cubic antiperovskite Ca₃NSb, +0.8% uniaxial strain parallel to [001]; PET-OMAD-S (machine-learned potential); atomic volume 22.3 A^3/atom [expt.: unstrained Ca3NSb (Pm-3m): volume = 22.87 Å³/atom (diffraction)]
B₄P₃N (space group P4̄3m); GFN1-xTB (tight binding); atomic volume 10.3 A^3/atom
cubic BAs (space group F-43m); AM05; atomic volume 13.6 A^3/atom [expt.: volume = 13.63 Å³/atom (diffraction)]
In₂GaP₃ (space group I4̄m2); DFT-PBE; atomic volume 24.6 A^3/atom
NbRuPtTi (space group P4mm); DFT (LDA); atomic volume 15.0 A^3/atom
D022 NbAl₃; DFT-r2SCAN; atomic volume 15.8 A^3/atom
LiAlSi (space group F-43m); PET-OMat-S (machine-learned potential); atomic volume 17.4 A^3/atom [expt.: volume = 17.38 Å³/atom (diffraction)]
gamma-CuBr (space group F-43m), at 2 GPa; PBE+D3; atomic volume 22.0 A^3/atom [expt.: CuBr (F-43m) at ambient pressure: volume = 23.09 Å³/atom (diffraction)]
wurtzite GaSb; DFT-PBE; atomic volume 30.0 A^3/atom
LiPdIn2 (space group Fm-3m); DFT-PBEsol; atomic volume 17.3 A^3/atom
Li₃Sb (space group Fm3̄m), -0.8% equibiaxial strain in (001); MS2; atomic volume 17.1 A^3/atom [expt.: unstrained Li3Sb (Fm-3m): volume = 17.75 Å³/atom (diffraction)]
AlNbC2 (space group P-6m2); DFT-r2SCAN; atomic volume 10.7 A^3/atom
WMoGe₂Si₂ (space group P4/mmm); MACE-MPA-0 (machine-learned potential); atomic volume 14.5 A^3/atom
B1 NaCl; PET-MAD-S 1.6 (machine-learned potential); atomic volume 22.0 A^3/atom [expt.: volume = 22.43 Å³/atom (298 K, diffraction)]
fluorite-type LaH₂; DFT-PBE; atomic volume 15.1 A^3/atom [expt.: volume = 15.00 Å³/atom (diffraction)]
Y₃GaN₄ (space group P4̄m2); DFT-PBEsol; atomic volume 16.0 A^3/atom
In₂SbP (space group P4̄m2); PET-OMAD-S (machine-learned potential); atomic volume 29.7 A^3/atom
Sc₂GaN₃ (space group I4/mmm); PET-MAD-S 1.6 (machine-learned potential); atomic volume 10.8 A^3/atom
HfAu₂Ga (space group Fm3̄m); DFT-PBEsol; atomic volume 17.5 A^3/atom
rocksalt KF; DFT-PBEsol; atomic volume 18.5 A^3/atom [expt.: volume = 19.11 Å³/atom (diffraction)]
TiOS (space group P213); DFT (LDA); atomic volume 12.6 A^3/atom
shandite-type Ni₃Sn₂S₂, 5 GPa; DFT-PBEsol; atomic volume 15.0 A^3/atom [expt.: Ni3Sn2S2 (R-3m) at ambient pressure: volume = 16.25 Å³/atom (diffraction)]
cubic Mg₂Sn; SCAN; atomic volume 25.7 A^3/atom [expt.: volume = 25.73 Å³/atom (diffraction)]
Zn₂SSe (space group P6̄m2); MACE-MPA-0 (machine-learned potential); atomic volume 18.0 A^3/atom
hexagonal diamond Si (space group P63/mmc), +1% biaxial strain in the (0001) plane; DFT-PBE; atomic volume 20.8 A^3/atom [expt.: unstrained Si (Fd-3m): volume = 20.02 Å³/atom (298 K, diffraction)]
CsRb₂I₃ (space group P3̄m1); DFT (LDA); atomic volume 40.5 A^3/atom
Ir₃Pt (space group Pm3̄m); PET-OMAD-S (machine-learned potential); atomic volume 14.3 A^3/atom
PtS (space group P4₂/mmc); DFT-PBE; atomic volume 19.0 A^3/atom [expt.: volume = 18.36 Å³/atom (diffraction)]
fcc Tc; PET-OMAD-S (machine-learned potential); atomic volume 14.1 A^3/atom [expt.: Tc (P63/mmc): volume = 14.30 Å³/atom (diffraction)]
WGe (space group P6̄m2); DFT-PBE; atomic volume 16.1 A^3/atom
cubic Mg₂Si, -1.6% equibiaxial strain in (001); r²SCAN+D3(BJ); atomic volume 20.3 A^3/atom [expt.: unstrained Mg2Si (Fm-3m): volume = 21.34 Å³/atom (diffraction)]
InAlN₂ (space group P3m1), -2.4% equibiaxial strain in (101̄0); DFT-PBEsol; atomic volume 12.5 A^3/atom